PET-MAD-S 1.6 (machine-learned potential) gives ordered BaZn2Al0.5Ga0.5Ge (Amm2) (remark: without LO-TO splitting) a highest zone-center phonon frequency of 276 cm⁻¹.
r2SCAN meta-GGA gives Mg2C3 (C2/m) (+3% biaxial strain in the (100) plane) (remark: without LO-TO splitting) a highest zone-center phonon frequency of 1720 cm⁻¹.
HSE06+D3 predicts that 4H-SnS2 (P63mc) (+1.8% shear strain between [0001] and [1-100]) (remark: without LO-TO splitting) has a highest zone-center phonon frequency of 371 cm⁻¹. Measurements on unstrained SnS2 (P-3m1) find a highest zone-centre phonon of 339 cm⁻¹ (single crystal, room-temperature far-infrared reflectivity).
DFT (PBEsol) gives PdHf4 (I4/mmm) (remark: without LO-TO splitting) a highest zone-center phonon frequency of 147 cm⁻¹.
HSE06+D3(BJ) predicts that Bi2BaO4 (C2/m) (+2.4% biaxial strain in the (100) plane) (remark: without LO-TO splitting) has a highest zone-center phonon frequency of 692 cm⁻¹.
PET-OMat-S (machine-learned potential) predicts that Pb2Ag2ScCa (P-3m1) (remark: without LO-TO splitting) has a highest zone-center phonon frequency of 188 cm⁻¹.
HSE06 hybrid DFT gives L12 InPt3 (+2.25% uniaxial strain along [111]) (remark: without LO-TO splitting) a highest zone-center phonon frequency of 184 cm⁻¹.
DFT (PBEsol) predicts that Tl2H2I3Br (Fmm2) (+1% biaxial strain in the (001) plane) (remark: without LO-TO splitting) has a highest zone-center phonon frequency of 1137 cm⁻¹.
DFT (PBEsol) gives V5Co (Cmmm) (remark: without LO-TO splitting) a highest zone-center phonon frequency of 316 cm⁻¹.
HSE06 hybrid DFT gives Pd2CuV (I-4m2) (remark: without LO-TO splitting) a highest zone-center phonon frequency of 222 cm⁻¹.
SevenNet-l3i5 (machine-learned potential) gives double perovskite NbScBa2O6 (remark: without LO-TO splitting) a highest zone-center phonon frequency of 757 cm⁻¹.
DFT-LDA gives Sn2S3 (C2/m) (remark: without LO-TO splitting) a highest zone-center phonon frequency of 293 cm⁻¹.